{"compound": "CsOH", "space_group": "Cmc21", "method": "BEEF-vdW, with its ensemble's spread", "energy of formation [eV/atom]": -1.3, "lab value": "CsOH (Cmcm): formation enthalpy -406.5 kJ/mol, or -1.404 eV/atom (298 K)"}
{"compound": "BiCu3O2(SeO3)2Cl", "space_group": "Pmmn", "method": "HSE06+D3", "calculated band gap [eV]": 3.3}
{"compound": "KSi2P3", "space_group": "C2/c", "method": "rev-vdW-DF2", "lattice constant a [Å]": 10.159, "lattice constant b [Å]": 10.158, "lattice constant c [Å]": 21.050, "cell angle β [degrees]": 96.93}
{"compound": "KCN", "space_group": "Pmmn", "system": "on the r2SCAN structure", "method": "diffusion Monte Carlo", "cohesive energy [eV per atom]": 4.87}
{"compound": "HgCdSBr", "space_group": "Cmmm", "method": "r2SCAN+rVV10", "energy of formation [eV/atom]": -0.3}
{"compound": "ZnSe", "system": "on the r2SCAN structure", "method": "hybrid DFT (HSE06)", "remark": "on the structure from r²SCAN", "electronic permittivity": 6.03, "lab value": "electronic permittivity 5.9 (cubic)"}
{"compound": "TlAsS2", "space_group": "P21/c", "method": "r2SCAN+rVV10", "energy of formation [eV/atom]": -0.3}
{"compound": "ZrI3", "space_group": "Pmmn", "method": "r2SCAN-L", "volume [Å³/atom]": 41, "lab value": "ZrI3 (P63/mcm): volume 37.78 Å³/atom (diffraction)"}
{"compound": "cubic NiS2", "method": "DFT (r2SCAN)", "energy of formation [eV/atom]": -0.4, "lab value": "formation enthalpy -131.4 kJ/mol (298 K)"}
{"compound": "Aurivillius-phase SrBi2Nb2O9", "space_group": "Cmc21", "method": "r2SCAN+D4", "remark": "the highest of several in any direction", "LO phonon at Γ [cm⁻¹]": 892}
{"compound": "Ba4Ag3Ge20", "space_group": "Pm-3n", "method": "optB88-vdW", "lattice constant a [Å]": 10.972, "lab value": "a = 10.84 Å (diffraction)"}
{"compound": "wakefieldite (YVO4)", "method": "r2SCAN0", "highest phonon at Γ with LO-TO splitting [cm⁻¹]": 1014}